Simulation summary

PtSrSi (#198), La_Sr, sublattice concentration 1/8
functional: PBEsol
DOS within ~0.4 eV of E_F: 0.293 states/eV per atom

Ni3Pt3CoMn (#115), C_i⁰, 32-atom supercell
functional: LDA
DOS within ~0.4 eV of E_F: 1.270 states/eV per atom
spin polarization near E_F: 39.22 %
maximum spin magnetic moment on a single atom: 2.852 μB

FeMgO2 (#166)
functional: MACE-MPA-0 (machine-learned potential)
volume per atom: 10.3 A^3/atom

(311) fcc Co surface, 10.4 Å thick layer
functional: MACE-MPA-0 (machine-learned potential)
specific surface energy: 2.66 J/m²
experiment: Co (Fm-3m): mean surface energy = 2.282 J/m² (high temperature, near melting point)

MoTiCS (#187)
functional: PBE
unit-cell parameter a: 3.213 angstrom
unit-cell parameter c: 11.36 angstrom

(11-20) MoSiC2 surface (#160), 7.8 Å thick layer
functional: PBE
work function φ: 4.57 eV

Ga3AlN4 (C2/m)
functional: SevenNet-l3i5 (machine-learned potential)
formation energy per atom: -0.30 eV per atom

PtSnS4 (#12)
functional: PBE
directionally averaged hole effective mass (harmonic mean): 0.549 m₀

(010) monoclinic Ga2Se3 surface, 17.5 Å thick layer
functional: LDA
ionization potential: 5.47 eV

Pd3P (Pnma), As substituting for P, 1 in 8
functional: r²SCAN
unit-cell parameter a: 6.103 angstrom
b lattice parameter: 7.444 angstrom
unit-cell parameter c: 5.207 angstrom
average distance from the dopant site to its 8 nearest neighbors: 2.496 angstrom
volume change per atom: 0.920 %

Ga2TeSe (P63mc), sheet, 1 layer
functional: PBE+D3(BJ)
cleavage energy E_cl: 0.31 J/m²

(100) NbSiAs surface (#129), 5.2 Å thick layer
functional: r²SCAN
work function φ: 4.59 eV

(100) GeSi5 surface (#44), film thickness: 7.8 Å, termination: H
functional: PBE
calculated direct band gap: 1.242 eV

Fe7Co (Im-3m), Au substituting for Co, 1 in 4
functional: PBE
DOS within ~0.4 eV of E_F: 0.787 states/eV per atom
spin polarization near E_F: -6.31 %
maximum spin magnetic moment on a single atom: 2.531 μB

(11-20) GaLiTe2 surface (#160), 11.0 Å thick layer
functional: PBE
calculated direct band gap: 0.681 eV
experiment: bulk GaLiTe2 (chalcopyrite, I-42d): band gap = 2.41 eV (single crystal, 298 K)

MgZnCl4, sheet
functional: revPBE+D3(BJ)
ionization potential: 7.78 eV

ScYO3 (#148)
functional: MACE-MPA-0 (machine-learned potential)
formation energy per atom: -3.66 eV per atom

(110) chalcopyrite BeSiAs2 surface, 15.1 Å thick layer
functional: WC
electron affinity (EA): 4.77 eV

(11-20) In5P4As surface (#160), 6.4 Å thick layer
functional: PBE
electron affinity (EA): 4.46 eV

(11-20) CuCo surface (#166), 7.4 Å thick layer
functional: PBEsol
work function φ: 4.49 eV

(110) CoVSi surface (#216), 9.6 Å thick layer
functional: PBEsol
work function φ: 4.51 eV

Al2InScO6 (#146), In_Sc⁰, 40-atom supercell, referenced to the pure elements
functional: SCAN
remark: doubtful: it includes the strain energy of another functional's geometry
energy of formation: 5.14 eV

BeGeAsP (#24)
functional: PBEsol
calculated energy gap: 0.60 eV

Mo2WTaS8 (#25), Mo_S⁰ (next to 2 Mo and 1 W), 24-atom supercell, referenced to the pure elements
functional: r²SCAN
remark: doubtful: it includes the strain energy of another functional's geometry
energy of formation: 4.17 eV

SnSrO3 (#74)
functional: HSEsol
calculated energy gap: 3.33 eV
experiment: SnSrO3 (Pnma): optical gap = 4.1 eV (roughly, an indirect gap, at an unstated temperature)

AlSc2Ga3P5N (#157)
functional: PBEsol
remark: doubtful: the gap is so narrow that the bands may be inverted
effective mass of electrons: 0.11 m₀

In2SeS (P-3m1)
functional: MACE-MPA-0+D3(BJ) (machine-learned potential)
formation energy per atom: -0.55 eV per atom

Al5Ga3As4Sb4 (#156)
functional: PET-OMat-S (machine-learned potential)
modulus of rigidity (Hill average): 30.64 GPa
polycrystalline Young's modulus (Hill): 76.79 GPa
C11: 94.32 GPa
C12: 34.38 GPa
C13: 23.80 GPa
C33: 114.6 GPa

GeSiO4 (I-4), Sb substituting for Ge, 1 in 5
functional: PET-OMat-S (machine-learned potential)
substitutional energy: 2.34 eV

(010) Mn2PAs surface (#26), 17.7 Å thick layer
functional: AM05
work function φ: 3.37 eV

CdZnS2 (R3m)
functional: PBEsol
formation energy per atom: -0.68 eV per atom

beta-InSe (#194)
functional: r2SCAN+rVV10
remark: doubtful: it includes the strain energy of another functional's geometry
formation energy per atom: -0.65 eV per atom
experiment: InSe (phase not stated): formation enthalpy = -28 kcal/mol (298 K)